Calculated properties

- Ge3Si in #186, Al substituting for Ge (Al_Ge) (next to 1 Ge and 3 Si), -1.6% (0001) epitaxial strain, dopant fraction 1/24: DFT-PBE (remark: doubtful: it includes the strain energy of another functional's geometry) energy of substitution 0.35 eV
- ZrTi2 in P-6m2: r2SCAN+rVV10 theoretical energy gap 0.00 eV
- FeNi5Ga2N2 in I4/mmm: PET-OMat-S (machine-learned potential) bulk modulus 193 GPa
- MgZnCl4 (magnesium zinc chloride), Cu substituting for Zn (Cu_Zn) in a sheet, Cu doping level: 25%: AM05 CBM depth below vacuum 6.85 eV
- Bi2O2Se(100) surface in #139, film thickness 5.8 Å: DFT-PBEsol surface energy 0.85 J/m^2
- ZrSnS2Se2 in #10, nanosheet, number of layers: 1: PBE+D3(BJ) average nearest-neighbor distance 2.619 angstrom, separation of the outermost nuclei along the surface normal 3.321 angstrom, a 3.653 angstrom, unit-cell edge length b 6.540 angstrom
- In2TeSe in #160: PET-OMat-S+D3(BJ) (machine-learned potential) formation enthalpy -0.37 eV/atom
- In2AlGa3Sb2As4 in C2: DFT-r2SCAN CBM effective mass 0.03 m0
- HfNi2Si2 in I4/mmm, (100) surface, 5.6 Å film: revPBE density of states within about 0.2 eV of the Fermi energy 0.769 states/eV per atom
- LaYH6O6 in #174, neutral Li interstitial defect (Li_i), 28-atom supercell: DFT-PBEsol cell spin magnetic moment 1 μB, largest local magnetic moment (spin contribution) 0.027 μB
- Li5Cl3Br2(11-20) surface in #166, film thickness 7.2 Å: DFT-HSE06 theoretical minimum direct band gap 5.846 eV
- LuGaO3 (lutetium gallium oxide) in #156, Zr substituting for Lu (Zr_Lu), ε_biaxial = -3.6%, strain plane (0001) in the ordered-cell basis, Zr doping level 25%: DFT-HSE06 theoretical max. energy gap near EF 3.315 eV, theoretical gap between the highest occupied and lowest unoccupied levels 0.000 eV
- alpha-quartz GeO2(0001) surface in #154, film thickness 5.7 Å: optB88-vdW E_vac − E_VBM 8.42 eV
- Na6SbBi in P-6m2, (11-20) surface, 8.1 Å film: DFT-PBE theoretical energy gap 0.00 eV
- Ba2ZrSnO6 in P4/mmm, neutral O vacancy (next to 2 Zr), 30-atom cell: DFT-PBEsol average nearest-neighbor outward relaxation at the defect site 0.057 angstrom, maximum atomic displacement in the host lattice 0.158 angstrom
- ScTlSe2 in R-3m, (11-20) surface, 3.9 Å film: DFT-PBEsol E_vac − E_VBM 5.58 eV
- PdTe (palladium telluride), (11-20) slab, t ≈ 10 Å, outermost Pd atoms replaced with Ni: DFT-PBE average nearest-neighbor distance 2.636 angstrom, separation of the outermost nuclei along the surface normal 8.307 angstrom, distance from a substituted site to the nearest host atom in the film 2.525 angstrom
- PbO (lead oxide) in #31, nanosheet, number of layers: 1: rev-vdW-DF2 energy of cleavage 0.28 J/m^2
- Li3Al2GaO6 (lithium aluminum gallium oxide) in #12, (010) surface plane, film thickness 12.8 Å: HSE06@PBE CBM depth below vacuum 2.12 eV
- tetrataenite (NiFe), (110) surface plane, film thickness 5.2 Å: DFT-r2SCAN E_vac − EF 4.63 eV
- Sb2Se3 in #62, nanosheet, number of layers: 1: HSE06+D3(BJ) E_vac − E_VBM 5.54 eV; vs experimental value: Sb2Se3 (orthorhombic, Pbnm setting, Pnma): ionisation energy 5.13 eV ((100) face, XPS valence band edge and secondary electron cut-off)
- MnTe (manganese telluride) in #194, (11-20) surface plane, film thickness 8.3 Å: HSEsol (remark: not the ground state; doubtful: this k-mesh is coarse for a metal) E_vac − EF 4.74 eV; vs experimental value: MnTe (P63mc): work function 4.2 eV (film, UPS)
- GeBiSbTe4 in #160, nanosheet, number of layers: 1: DFT-r2SCAN (remark: doubtful: it includes the strain energy of another functional's geometry) formation enthalpy -0.12 eV/atom
- InAl2Sb3 (indium aluminum antimonide) in #156, (11-20) surface plane, film thickness 9.0 Å: PET-OMat-S (machine-learned potential) surface energy 0.45 J/m^2
- NaCl-type LuS, neutral vacancy on the Lu sublattice (V_Lu), 32-atom supercell: DFT-PBE average nearest-neighbor outward relaxation at the defect site -0.018 angstrom, maximum atomic displacement in the host lattice 0.018 angstrom
- SnSi2Ge3(100) surface in #119, slab thickness 4.0 Å, H-passivated: PBE0@PBE E_vac − E_VBM 5.41 eV
- Mo3ReS7Te in P3m1, neutral Re-on-Mo antisite (site 1 of 3), 36-atom cell: r2SCAN+rVV10 density of states within about 0.4 eV of the Fermi energy 0.360 states/eV per atom
- Ti2MoSi6 (titanium molybdenum silicide) in #21: PET-OMat-S (machine-learned potential) volume per atom 13.9 Å³/atom
- In5P3As2 in #8: PET-MAD-S 1.6 (machine-learned potential) (remark: without LO-TO splitting) highest-frequency Γ mode without LO–TO splitting 324 cm⁻¹
- 4H-Ge(0001) surface, slab thickness 19.7 Å, H-passivated: DFT-PBE E_vac − E_VBM 4.27 eV
- MnP-type WP(001) surface, film thickness 9.4 Å: DFT-PBEsol density of states within about 0.2 eV of the Fermi energy 0.577 states/eV per atom
- Hf2Sn2S3Te5 in #6: revPBE theoretical energy gap 0.00 eV